DFT results

| crystal | space group | system | method | remark | VBM depth below vacuum [eV] | experiment |
|---|---|---|---|---|---|---|
| zinc monoselenide (ZnSe) | - | (110)-oriented slab, about 12 Å thick | PBE+D3 | - | 5.6 | - |
| InAl2Sb3 | I-4m2 | (100) surface, 4.4 Å film | DFT (r2SCAN) | - | 5.2 | - |
| calcium carbodiimide (CaCN2) | R-3m, no. 166 | (11-20) surface, 3.7 Å film | HSE06@PBE | - | 6.2 | - |
| ordered SnS1.5Se0.5 | Pmn21, no. 31 | 2D sheet, 1 layer | r2SCAN+D3(BJ) | doubtful | 6.5 | - |
| aluminium nitride (AlN) | - | (11-20)-oriented slab, about 11 Å thick | DFT-PBEsol | - | 5.8 | - |
| ordered GaP0.5As0.5 | R3m, no. 160 | (11-20) surface, 3.9 Å film | DFT (LDA) | - | 5.5 | - |
| ordered Ga0.25Al0.75P0.5Sb0.5 | R3m, no. 160 | (11-20) surface, 4.2 Å film | DFT-PBE | - | 5.4 | - |
| ZrSSe | P-3m1, no. 164 | 2D sheet, 2 layers | rev-vdW-DF2 | - | 6.0 | - |
| BiSnSbTe4 | R3m, no. 160 | 2D sheet, 1 layer | DFT (LDA) | doubtful | 5.2 | - |
| half-Heusler NiHfSi | - | (110) surface, 4.0 Å film | rev-vdW-DF2 | - | 4.1 | - |
| ordered Sn0.25Si0.75 | R3m, no. 160 | (11-20) surface, 6.0 Å film, hydrogen-capped | WC | - | 4.7 | - |
| In2GaAlP4 | P3m1 | (11-20) surface, 10.1 Å film | DFT (LDA) | - | 5.5 | - |
| ordered WS0.5Se1.5 | Pmc21, no. 26 | 2D sheet, 1 layer | r2SCAN+D3(BJ) | doubtful | 5.6 | - |
| Al2InAs3 | Imm2, no. 44 | (010) surface, 6.2 Å film | PBEsol+D3(BJ) | - | 5.2 | - |
| beta-tritin tetranitride | - | (0001) surface, 8.6 Å film | hybrid DFT (HSE06) | - | 6.4 | Sn3N4 (Fd-3m): ionisation energy = 5.9 eV (film) |
| trirutile Bi2MgO6 | - | (100) surface, 7.3 Å film | r2SCAN0 | - | 9.5 | - |
| wurtzite GaN | P63mc | (10-10) surface, 8.3 Å film | PBE0@PBE | - | 6.9 | GaN (P63mc): ionisation energy = 7.5 eV (p-type; sum of electron affinity and band gap) |
| yttrium monoaluminate (YAlO3) | R-3c, no. 167 | (11-20) surface, 10.6 Å film | DFT-PBE | - | 6.5 | - |
| VF4 | - | sheet | DFT (LDA) | - | 7.2 | - |
| Sb2SSeTe | - | neutral tellurium-site vacancy (3-fold site) in a sheet, 20-atom cell | PBE0@PBE | doubtful | 5.3 | - |
| 3R-tungsten(IV) sulfide | R3m, no. 160 | 2D sheet, 2 layers | rev-vdW-DF2 | doubtful | 5.5 | WS2 (R3m): ionisation energy = 5.74 eV (film, 1 layer) |
| stannite copper cadmium germanium selenide | I-42m, no. 121 | (100) surface, 11.5 Å film | DFT-PBE | - | 5.4 | - |
| CuPt-ordered GaAlAs2 | R3m | (11-20) surface, 10.1 Å film | hybrid DFT (HSE06) | - | 5.6 | - |
| ordered Sn0.5Ge0.5Te | Cm, no. 8 | (010) surface, 4.3 Å film | DFT (r2SCAN) | - | 4.5 | - |